Compound; Symmetry; Case; Theory; Remark; Result; lab value
potassium niobium oxide; Amm2, No. 38; strontium incorporated on the potassium sublattice (SrK), sublattice concentration 1/6; r2SCAN meta-GGA; -; substitution energy -2.32 eV; -
NbSn4S6Se4; P3m1, No. 156; bismuth incorporated on the selenium sublattice (BiSe) (site 3 of 4), sublattice concentration 1/12; rVV10; doubtful: the cells may differ in a second way, such as a distortion that only some of them made, so their differences needn't come from the stated change; density of states within about 0.4 eV of the Fermi level 0.253 states/eV per atom; -
HfPdAgAl; F-43m; (110) surface, 9.1 Å film; r2SCAN meta-GGA; -; surface energy 1.48 J/m2; -
SrNiCu2Ga4; R-3m, No. 166; cobalt incorporated on the nickel sublattice (CoNi), sublattice concentration 1/4; DFT (PBEsol); -; density of states within about 0.4 eV of the Fermi level 0.387 states/eV per atom; -
PrTeCl; P4/nmm; (100) surface, 4.4 Å film; PBEsol+SOC; -; work function 5.04 eV; -
Nb8W(110) slab; I4/mmm, No. 139; 6.9-Å-thick slab; HSE06 hybrid DFT; -; density of states within about 0.2 eV of the Fermi level 0.941 states/eV per atom; -
HfCrSi(010) slab; Pnma, No. 62; 3.4-Å-thick slab; DFT (PBEsol); -; surface energy 2.55 J/m2; -
V6FeIr; Pm-3, No. 200; aluminum incorporated on the iron sublattice (Al_{Fe}), sublattice concentration 1/4; r2SCAN meta-GGA; -; density of states within about 0.4 eV of the Fermi level 0.793 states/eV per atom; -
nickel disilicide; Fm-3m, No. 225; copper incorporated on the silicon sublattice (CuSi), sublattice concentration 1/32; DFT-LDA; doubtful; density of states within about 0.4 eV of the Fermi level 0.285 states/eV per atom; -
Sr2CaZn9; C2/m, No. 12; -; DFT (PBEsol); doubtful: it relaxed to a cell whose proportions differ from the given one's by over 8%; "density of states within about 0.4 eV of the Fermi level 0.465 states/eV per atom; shear modulus (Hill average) 23.35 GPa; Young's modulus (Hill average) 61.24 GPa; elastic constant C11 81.05 GPa; elastic constant C12 40.95 GPa; elastic constant C13 34.57 GPa"; -
ScNiSn; F-43m, No. 216; -; DFT (PBEsol); without LO-TO splitting; highest zone-center phonon frequency 228 cm-1; -
CaTlI3; -; isolated sheet; r2SCAN meta-GGA; -; electron affinity 2.49 eV; -
FeCoAl; P3m1, No. 156; neutral aluminum antisite on the cobalt site (AlCo) (14-fold site), 36-site supercell; r2SCAN meta-GGA; -; "density of states within about 0.4 eV of the Fermi level 0.597 states/eV per atom; spin polarisation near the Fermi level -36.58 %; net spin moment of the cell 38.32 μB; largest spin moment on one atom 2.848 μB"; -
NbSn2S4Se2; C2/m; sheet, 3 layers; r²SCAN+D3(BJ); -; density of states within about 0.2 eV of the Fermi level 0.219 states/eV per atom; -
Cu3GaAl2Se6; C2; -; DFT (PBEsol); -; "shear modulus (Hill average) 30.08 GPa; Young's modulus (Hill average) 79.29 GPa; Poisson's ratio (Hill average) 0.318"; -
Ti3Al7; P-1, No. 2; tin incorporated on the aluminum sublattice (SnAl) (site 3 of 4), sublattice concentration 1/21; OFR2; doubtful: it includes the strain energy of another functional's geometry; substitution energy 0.77 eV; -
silicon disulfide; P4_2/nmc, No. 137; -; r²SCAN+D3(BJ); -; volume 20.7 Å³/atom; SiS2 (I-42d): volume = 21.34 Å³/atom (diffraction)
Ge2ZrF8; C2/m, No. 12; isolated sheet, 3L; vdW-DF2; -; electron affinity 3.15 eV; -
Ga2Al3As5; C2, No. 5; neutral arsenic antisite on the aluminum site (AsAl) (site 2 of 2), vs. pure elements, 40 atoms/cell; HSE06 hybrid DFT; doubtful: it includes the strain energy of another functional's geometry; formation energy 2.84 eV; -
Sn6TeSe3S4; P1, No. 1; -; HSE06 hybrid DFT; -; calculated band gap 0.00 eV; -
CaIrIn2(001) slab; Cmcm, No. 63; 8.0-Å-thick slab; DFT (PBEsol); -; density of states within about 0.2 eV of the Fermi level 0.519 states/eV per atom; -
Y6Al2N(111) slab; Fm-3m, No. 225; 21.9-Å-thick slab; DFT (PBEsol); -; density of states within about 0.2 eV of the Fermi level 0.850 states/eV per atom; -
Ge3Se4(110) slab; C2/m, No. 12; 10.7-Å-thick slab; DFT-LDA; doubtful: it includes the strain energy of another functional's geometry; surface energy 0.37 J/m2; -
Mg7ZnO8; Cm, No. 8; sulfur incorporated on the oxygen sublattice (SO) (site 3 of 8), sublattice concentration 1/32; HSE06 hybrid DFT; doubtful: it includes the strain energy of another functional's geometry; substitution energy 3.00 eV; -
MnCr2O8; P-3, No. 147; isolated sheet, 1L nanosheet; r2SCAN meta-GGA; -; calculated band gap 1.87 eV; -
In2Al3P4Sb; Cm, No. 8; -; PET-OMat-S (machine-learned potential); -; formation energy -0.37 eV/atom; -
YNiIn; P-62m, No. 189; -; EV93; doubtful; density of states within about 0.2 eV of the Fermi level 0.757 states/eV per atom; -
antimony sulfobromide; C2/m, No. 12; neutral antimony antisite on the sulfur site (SbS), vs. pure elements, 36 atoms/cell; PET-OMat-S (machine-learned potential); doubtful: it includes the strain energy of another functional's geometry; formation energy 1.64 eV; -
Sn2Pb3Se5S; C2/m, No. 12; -; DFT (PBEsol); -; density of states within about 0.4 eV of the Fermi level 0.322 states/eV per atom; -
Ru6Al5P; Immm; neutral Al-on-Ru antisite (next to 6 Al, 2 P and 6 Ru), 24-atom cell, from the pure elements; PET-OMat-S (machine-learned potential); -; formation energy 0.22 eV; -
Ru2PdNiSi4; Pm; -; r2SCAN meta-GGA; -; "lattice constant a 5.547 Å; lattice constant b 3.053 Å; lattice constant c 6.329 Å; density 7.430 g/cm³; mean distance to the nearest neighbour 2.377 Å; mean distance from Si to its 6 nearest neighbours 2.443 Å"; -
La9AlSn2; P4/mmm, No. 123; bismuth incorporated on the tin sublattice (BiSn), sublattice concentration 1/4; r²SCAN+D3(BJ)-ATM; -; substitution energy -0.19 eV; -